Simulation summary

- InSbCl3I3 [P3], on the lattice of BiSbCl3I3: PBE+D3(BJ) total (electronic + ionic) dielectric constant 15.8
- orthorhombic Sr2Si [Pnma]: PET-MAD-S 1.6 (machine-learned potential) volume per atom 33.3 A^3/atom [experiment: volume = 33.35 Å³/atom (diffraction)]
- GaCuO2 [P3m1]: SevenNet-0 (machine-learned potential) GH 18.15 GPa, Young's modulus (Voigt–Reuss–Hill average) 51.64 GPa, C11 146.3 GPa, C12 106.8 GPa, C13 87.04 GPa, C33 150.3 GPa
- WSSe, two-dimensional structure, -1% biaxial strain in its plane: DFT-PBE (remark: without LO-TO splitting) maximum zone-center phonon frequency (no LO-TO splitting) 407 1/cm
- Cu4ICl3 [P-43m], -1% biaxial strain in the (111) plane: GFN1-xTB (tight binding) directionally averaged hole effective mass (harmonic mean) 1.894 m_e, strain energy 1.158 meV/atom, ⟨σ∥⟩ (tension positive) -0.817 GPa
- BaSb2 [P6/mmm]: TPSS (remark: without LO-TO splitting) maximum zone-center phonon frequency (no LO-TO splitting) 98 1/cm
- Ge9Si [R3m], +2.4% biaxial strain in the (0001) plane: GFN1-xTB (tight binding) volume per atom 24.9 A^3/atom
- Mo4SeTe7 [P3m1], +0.5% uniaxial strain along [1-100]: rev-vdW-DF2 volume per atom 25.0 A^3/atom
- Si3C2 [Imm2], at 20 GPa: DFT-PBE electronic DOS in a window of about ±0.2 eV centered on the Fermi energy 0.161 states/eV per atom
- SnCdNa2Se4 [I-42m]: DFT-PBEsol mass density 5.012 g/cm^3, mean nearest-neighbour (NN) spacing 2.730 Å, lattice parameter a 7.616 Å, unit-cell parameter c 6.774 Å, mean Se-site bond distance (CN = 2) 2.617 Å
- GaInPAs [P3m1], +1.2% biaxial strain in the (0001) plane: GFN1-xTB (tight binding) volume per atom 24.8 A^3/atom
- InAg [P-6m2], +1.5% biaxial strain in the (0001) plane: PET-OMat-S (machine-learned potential) (remark: without LO-TO splitting) maximum zone-center phonon frequency (no LO-TO splitting) 138 1/cm